Calculated properties

r2SCAN meta-GGA run on ScMg3 in #221 finished: volume = 22.9 Å³ per atom
r2SCAN meta-GGA run on Zr3Ga in #82, treated as non-magnetic finished: volume = 21.4 Å³ per atom
r2SCAN meta-GGA run on Pt in Fm-3m, no spin finished: volume = 15.3 Å³ per atom; vs expt.: Pt (Fm-3m): volume = 15.09 Å³/atom (diffraction)
HSE06 hybrid DFT run on Ra2WO5 in #1 finished: volume = 21.2 Å³ per atom
r2SCAN meta-GGA run on Fe3Ni4Ga in #139 finished: volume = 11.4 Å³ per atom
HSEsol run on Cd8GeSi8Sb14O in #5, treated as non-magnetic finished: volume = 28.4 Å³ per atom
r2SCAN meta-GGA run on Ra7CaMn4Fe4O24 in #160 finished: volume = 13.1 Å³ per atom
r2SCAN+rVV10 run on BaPd2Zn2 in #139 finished: volume = 20.8 Å³ per atom